{"formula": "AlIn₅N₆", "sg": "R3", "xc": "r2SCAN", "remark": "without LO-TO splitting", "highest phonon wavenumber at q = 0 (without LO–TO splitting) [cm-1]": 636}
{"formula": "Bi₂Te₃", "sg": "R3̄c", "experiment": "Bi2Te3 (R-3m): highest zone-centre phonon = 137.6 cm⁻¹ (4 K, Raman scattering)", "xc": "r²SCAN+D4", "remark": "without LO-TO splitting", "highest phonon wavenumber at q = 0 (without LO–TO splitting) [cm-1]": 128}
{"formula": "BaHg", "sg": "Pm3̄m", "xc": "PBEsol", "remark": "without LO-TO splitting", "highest phonon wavenumber at q = 0 (without LO–TO splitting) [cm-1]": 76}
{"formula": "PtPdAl₂", "sg": "Fm3̄m", "xc": "EAM (force field)", "remark": "without LO-TO splitting", "highest phonon wavenumber at q = 0 (without LO–TO splitting) [cm-1]": 230}
{"formula": "L12 CrPt₃", "case": "(110) in-plane biaxial strain of +1.5%", "xc": "HSE06", "remark": "without LO-TO splitting", "highest phonon wavenumber at q = 0 (without LO–TO splitting) [cm-1]": 221}
{"formula": "In4NP2As", "sg": "P3m1", "case": "on the lattice of In4NP2Sb", "xc": "PET-MAD-S 1.6 (machine-learned potential)", "remark": "without LO-TO splitting", "highest phonon wavenumber at q = 0 (without LO–TO splitting) [cm-1]": 489}
{"formula": "Cd3ZnTe4", "sg": "Amm2", "case": "-1.5% uniaxial strain along [100]", "xc": "PBEsol", "remark": "without LO-TO splitting", "highest phonon wavenumber at q = 0 (without LO–TO splitting) [cm-1]": 165}
{"formula": "HfSnPt₂Se₈", "sg": "P2/m", "case": "ε_[100] = -2.4%, uniaxial", "xc": "r²SCAN+D3(BJ)", "remark": "without LO-TO splitting", "highest phonon wavenumber at q = 0 (without LO–TO splitting) [cm-1]": 249}
{"formula": "Hf4PdZn", "sg": "Cmmm", "xc": "GAM", "remark": "without LO-TO splitting", "highest phonon wavenumber at q = 0 (without LO–TO splitting) [cm-1]": 180}
{"formula": "Y3AsTe2", "sg": "P-3m1", "case": "+1.5% biaxial strain in the (0001) plane, other dimensions held", "xc": "r2SCAN", "remark": "without LO-TO splitting", "highest phonon wavenumber at q = 0 (without LO–TO splitting) [cm-1]": 197}
{"formula": "Fe₃Rh₄Ge", "sg": "P4/mmm", "case": "pressure: 8 GPa", "xc": "r2SCAN", "remark": "without LO-TO splitting", "highest phonon wavenumber at q = 0 (without LO–TO splitting) [cm-1]": 290}
{"formula": "NaLiAu₂F₈", "sg": "C2/m", "case": "(001) in-plane biaxial strain of +2.4%", "xc": "SevenNet-0 (machine-learned potential)", "remark": "without LO-TO splitting", "highest phonon wavenumber at q = 0 (without LO–TO splitting) [cm-1]": 549}
{"formula": "CuZr₂Sb₃", "sg": "P4̄m2", "xc": "r2SCAN", "remark": "without LO-TO splitting", "highest phonon wavenumber at q = 0 (without LO–TO splitting) [cm-1]": 206}
{"formula": "ScCuPb", "sg": "F-43m", "xc": "PBEsol", "remark": "without LO-TO splitting", "highest phonon wavenumber at q = 0 (without LO–TO splitting) [cm-1]": 215}
{"formula": "BaRhNiGa2", "sg": "I-4m2", "xc": "PET-OMat-S (machine-learned potential)", "remark": "without LO-TO splitting", "highest phonon wavenumber at q = 0 (without LO–TO splitting) [cm-1]": 248}
{"formula": "SrLi₂SiTe₄", "sg": "I4̄2m", "case": "(001) in-plane biaxial strain of +0.8%", "xc": "r2SCAN", "remark": "without LO-TO splitting", "highest phonon wavenumber at q = 0 (without LO–TO splitting) [cm-1]": 354}
{"formula": "Ga₂AlB₂As₅", "sg": "Cm", "xc": "PBEsol", "remark": "without LO-TO splitting", "highest phonon wavenumber at q = 0 (without LO–TO splitting) [cm-1]": 601}
{"formula": "Zn₂ZrN₂", "sg": "P3̄m1", "xc": "PBEsol", "remark": "without LO-TO splitting", "highest phonon wavenumber at q = 0 (without LO–TO splitting) [cm-1]": 512}
{"formula": "V3Mo5", "sg": "P4/mmm", "case": "at 12 GPa", "xc": "PET-OMat-S (machine-learned potential)", "remark": "without LO-TO splitting", "highest phonon wavenumber at q = 0 (without LO–TO splitting) [cm-1]": 317}
{"formula": "LiCNS", "sg": "R3m", "xc": "PBEsol", "remark": "without LO-TO splitting", "highest phonon wavenumber at q = 0 (without LO–TO splitting) [cm-1]": 2167}
{"formula": "ScIn2N3", "sg": "Imm2", "xc": "r2SCAN", "remark": "without LO-TO splitting", "highest phonon wavenumber at q = 0 (without LO–TO splitting) [cm-1]": 587}
{"formula": "Zr3STe5", "sg": "P3m1", "xc": "r²SCAN+rVV10", "remark": "without LO-TO splitting", "highest phonon wavenumber at q = 0 (without LO–TO splitting) [cm-1]": 277}
{"formula": "Zn₂AlNO₂", "sg": "Cmc2₁", "xc": "PBEsol", "remark": "without LO-TO splitting", "highest phonon wavenumber at q = 0 (without LO–TO splitting) [cm-1]": 763}
{"formula": "BaAs₂Bi", "sg": "C2/m", "xc": "r2SCAN", "remark": "without LO-TO splitting", "highest phonon wavenumber at q = 0 (without LO–TO splitting) [cm-1]": 230}
{"formula": "Sc2C", "sg": "Fd-3m", "xc": "PET-OMAD-S (machine-learned potential)", "remark": "without LO-TO splitting", "highest phonon wavenumber at q = 0 (without LO–TO splitting) [cm-1]": 567}
{"formula": "MgHg₄SeTe₄", "sg": "Imm2", "case": "pressure: 2 GPa", "xc": "PET-OMAD-S (machine-learned potential)", "remark": "without LO-TO splitting", "highest phonon wavenumber at q = 0 (without LO–TO splitting) [cm-1]": 291}
{"formula": "BeCdSi2As4", "sg": "I-4", "xc": "PET-MAD-S 1.6+D3(BJ) (machine-learned potential)", "remark": "without LO-TO splitting", "highest phonon wavenumber at q = 0 (without LO–TO splitting) [cm-1]": 499}
{"formula": "HgZnSeTe", "sg": "P3m1", "xc": "PBEsol", "remark": "without LO-TO splitting", "highest phonon wavenumber at q = 0 (without LO–TO splitting) [cm-1]": 219}
{"formula": "ScYInGa", "sg": "P4mm", "xc": "PBEsol", "remark": "without LO-TO splitting", "highest phonon wavenumber at q = 0 (without LO–TO splitting) [cm-1]": 204}
{"formula": "Ba₂Bi₂O₂Se₃", "sg": "C2/m", "xc": "r2SCAN", "remark": "without LO-TO splitting", "highest phonon wavenumber at q = 0 (without LO–TO splitting) [cm-1]": 545}
{"formula": "K₅H₄Cl", "sg": "Immm", "case": "keeping the Rb₅H₄Cl lattice", "xc": "SOGGA", "remark": "without LO-TO splitting", "highest phonon wavenumber at q = 0 (without LO–TO splitting) [cm-1]": 620}
{"formula": "Mn₃Ge", "sg": "I4/mmm", "case": "under biaxial strain of +1% in the (100) plane, other dimensions fixed", "xc": "r2SCAN", "remark": "not the ground state; without LO-TO splitting", "highest phonon wavenumber at q = 0 (without LO–TO splitting) [cm-1]": 290}